MnGa (R-3m): calculated and measured properties

Lattice constant c. Calculations give 7.971 Å with r2SCAN meta-GGA and 7.624 Å with DFT (PBEsol). In the lab it is 8.042 Å (single crystal, single-crystal X-ray diffraction).

Lattice constant a. Calculations give 12.32 Å with DFT (PBEsol) and 12.68 Å with r2SCAN meta-GGA. Experiment gives 12.605 Å (single crystal, single-crystal X-ray diffraction).